First-principles data

Crystal & Symmetry & Theory & Remark & Cell volume per atom [A^3/atom] & expt. \\
\hline
Co2 Ir1 Pd1 Si2 & P4̄m2, tetragonal & PBEsol & - & 13 & - \\
ordered In₁.₅Ga₀.₅Al₂N₃P & Cm, monoclinic & PBEsol & - & 14 & - \\
CaCo2Si2N & I4/mmm & PET-OMat-S (machine-learned potential) & - & 14 & - \\
B3 N6 Na1 Pb1 Sr3 & R3̄m, rhombohedral & PBEsol & - & 15 & - \\
Ag6 Cd1 Mg5 & C2/m, monoclinic & PBEsol & - & 18 & - \\
Sr3Rh4Zn2 & C2/m & r2SCAN & - & 22 & - \\
Al2 La1 Y4 & R3̄m, rhombohedral & PET-OMat-S (machine-learned potential) & - & 28 & - \\
germanium (Ge) & R3̄m, rhombohedral & AM05 & - & 19 & Ge (Fd-3m): volume = 22.63 Å³/atom (diffraction) \\
Fe5 Ga1 & C2/m, monoclinic & MACE-MPA-0 (machine-learned potential) & - & 12 & - \\
LaPTe & Pnma & r2SCAN & - & 28 & - \\
CdZn2SSe2 & Cm & r2SCAN & - & 23 & - \\
Hf1 N1 Zr1 & P2/m, monoclinic & HSE06 & - & 16 & - \\
Al8 Cu3 Pt1 Ti4 & I4/mmm, tetragonal & MACE-MPA-0 (machine-learned potential) & doubtful: it relaxed to a cell whose proportions differ from the given one's by over 8% & 15 & - \\
Sr2BiSbO2S3 & Cm & PBEsol & - & 22 & - \\
ordered Sn₀.₅Si₀.₅O₂ & I4₁md, tetragonal & PBEsol & - & 10 & - \\
Ca1 Si2 Zn2 & I4/mmm, tetragonal & PET-MAD-S 1.6 (machine-learned potential) & - & 18 & - \\
Co2 Ni2 Ta7 Zr1 & Cmm2, orthorhombic & EAM (force field) & - & 16 & - \\
ordered LaPdAl₁.₅Ga₀.₅Ge & C2, monoclinic & PBEsol & doubtful: it relaxed to a cell whose proportions differ from the given one's by over 8% & 19 & - \\
Fe3 Ga2 Ge3 Si1 & Cmcm, orthorhombic & r2SCAN & - & 13 & - \\
B3 Ir2 & P6₃/mmc, hexagonal & r2SCAN & - & 10 & - \\
Ga1 Na1 Si1 & P6₃/mmc, hexagonal & r2SCAN+D3(BJ) & - & 22 & - \\
ScTiTaO6 & P42nm & r2SCAN & - & 11 & - \\
ordered Ca₅N₂Se₁.₅S₀.₅ & P1, triclinic & vdW-DF3-opt2 & - & 21 & - \\
rock-salt cadmium telluride & - & LDA & - & 27 & CdTe (F-43m): volume = 34.01 Å³/atom (diffraction) \\